Computed values

Within rSCAN, HgZn₅Te₆ [Pm] (remark: doubtful: it includes the strain energy of another functional's geometry) is found to have a formation energy of -0.49 eV atom⁻¹.

Co₃NiAl₄ [R3] (uniaxial [112̄0] strain of -1.5%, laterally clamped) was studied in MEAM (force field), where its elastic strain energy equals 0.972 meV per atom and its uniaxial tensile stress (negative in compression) equals -2.040 GPa.

Within CHGNet 0.3.0 (machine-learned potential), CdZnSSe [P3m1] (+2% biaxial strain in the (0001) plane) is found to have an atomic volume of 25.4 Å³/atom.

Within HSE06, beta-Si₃N₄ (starting from the P63/m structure) is found to have a theoretical smallest direct gap of 5.928 eV. Measurements on Si3N4 (c (cubic), Fd-3m) find a band gap of 4.8 eV.

Within MACE-MPA-0 (machine-learned potential), Hg₇S₂Se₅ [R3m] is found to have an atomic volume of 29.9 Å³/atom.

Within PET-MAD-S 1.6+D3(BJ) (machine-learned potential), TaNbSb2 [Imm2] is found to have an atomic volume of 21.0 Å³/atom.

Within r²SCAN, Ba₄Bi₃ [I4̄3d] (biaxial ε∥ = +1.5%, (111) plane) is found to have a lattice parameter a of 10.73 Å, a crystallographic density Dx of 6.335 g cm⁻³, an average distance from each atom to its closest neighbor of 3.571 Å, a distance from barium to the closest atom in its first coordination shell of 3.568 Å, a distance from Ba to its farthest first-shell neighbor of 4.125 Å and a strain along the (111) plane normal of -1.422 %. Experimentally, unstrained Ba4Bi3 (I-43d) has a = 10.55 Å (single crystal, single-crystal X-ray diffraction).

Within LDA, GeBiInTe4 [P2] is found to have a density of states N(E) averaged over approximately EF ± 0.4 eV of 0.323 states/eV per atom.

Within r²SCAN, CuIn₂ [Fm3̄m] (cell parameters taken from AuIn₂) is found to have a lowest Γ-point phonon frequency excluding acoustic modes (imaginary reported as negative) of 93.06 cm⁻¹.

Cu (uniaxial strain ∥ [111]: +1%) was studied in GFN1-xTB (tight binding), where its elastic strain energy equals 0.189 meV per atom and its uniaxial tensile stress (negative in compression) equals 0.496 GPa.

NiAs₂O₆ [P3̄1m] was studied in PW91, where its net magnetic moment μ equals 0.22 μB/atom.

BaSnO₃ [Imma] was studied in HSE06@PBE, where its theoretical energy gap equals 2.54 eV. As measured, BaSnO3 (perovskite, Pm-3m) has a band gap of 3.1 eV.

K₂LiVS₄ [Fddd] was studied in r²SCAN, where its formation energy equals -1.38 eV atom⁻¹.

Within GGA-PBE, w-BN [P63mc] is found to have a theoretical smallest direct gap of 8.307 eV. When BN (hexagonal (h-BN), P63/mmc) is measured, the smallest direct gap is 6.45 eV (film, doped, 300 K, photocurrent excitation spectroscopy).

Within MEAM (force field), MnFe₃ [Pmm2] (biaxial ε∥ = -1.6%, (010) plane) is found to have an elastic strain energy of 5.312 meV per atom and an average in-plane stress (σxx + σyy)/2 (tensile > 0) of -4.642 GPa.

Ti₃VSi₄ [Pmmm] was studied in MACE-MPA-0 (machine-learned potential) (remark: without LO-TO splitting), where its highest optical phonon frequency at Γ equals 379 cm⁻¹.

Within GGA-PBE, NbP [I4₁md] (biaxial ε∥ = +1.5%, (100) plane) is found to have an elastic strain energy of 6.875 meV per atom and an average in-plane stress (σxx + σyy)/2 (tensile > 0) of 4.456 GPa.

tetragonal zircon BiVO4 [I41/amd] (+1.2% uniaxial strain along [110]) was studied in SevenNet-0 (machine-learned potential), where its atomic volume equals 14.9 Å³/atom. Measurements on unstrained BiVO4 (I41/amd) find a volume of 14.63 Å³/atom (diffraction).

Within GGA-PBEsol, HfCo₅NiGe₆ [Cmm2] (uniaxial strain ∥ [100]: +1.5%) is found to have a distance from Ge to its farthest first-shell neighbor of 2.630 Å and a mean strain normal to the load axis of -0.335 %.

Cd₂AsBr [P3m1] was studied in AM05, where its bulk modulus equals 25 GPa.

Ge was studied in LDA, where its G_VRH equals 55.33 GPa, its Young's modulus (Voigt–Reuss–Hill average) equals 132.5 GPa, its elastic modulus C11 equals 127.9 GPa, its elastic modulus C12 equals 45.31 GPa and its elastic modulus C44 equals 67.32 GPa. Measurements on it find a shear modulus of 54.8 GPa, a Young's modulus of 133 GPa (polycrystal, 298 K), a C11 of 129 GPa (single crystal, 300 K), a C12 of 48.3 GPa (single crystal, 298 K) and a C44 of 67.1 GPa (single crystal, 298 K).

GeSi₄ [R3m] was studied in GFN1-xTB (tight binding) (remark: without LO-TO splitting), where its highest optical phonon frequency at Γ equals 444 cm⁻¹.

Within MACE-MPA-0 (machine-learned potential), alpha-Ga₂O₃ (uniaxial [11̄00] strain of +1.5%, laterally clamped) is found to have an elastic strain energy of 2.300 meV per atom and a uniaxial tensile stress (negative in compression) of 4.840 GPa.

Within GGA-PBEsol, CaPb₂Sn₃O₉ [P4mm] (remark: doubtful) is found to have a harmonic average of the effective mass of holes over crystal directions of 1.624 m0.